Computed values

formula; symmetry; method; bulk modulus K [GPa]; observed
ZnSc₂Nb₃; P4/mmm; PET-OMat-S (machine-learned potential); 104; -
InAl3As2Sb2; Pm; PBEsol; 58; -
Al₄Co; R3̄m; PBEsol; 104; -
WRuSiGe3; Amm2; PBEsol; 181; -
Al₃Co₂Ag; P4/mmm; PET-OMat-S (machine-learned potential); 129; -
V4Co4SiGe3; P-43m; PBEsol; 199; -
K2AlInTe4; I-42m; HSE06; 18; -
GeHfO₄; Cmmm; vdW-DF; 196; GeHfO4 (I41/a): bulk modulus 242 GPa (high-pressure angle-dispersive powder X-ray diffraction)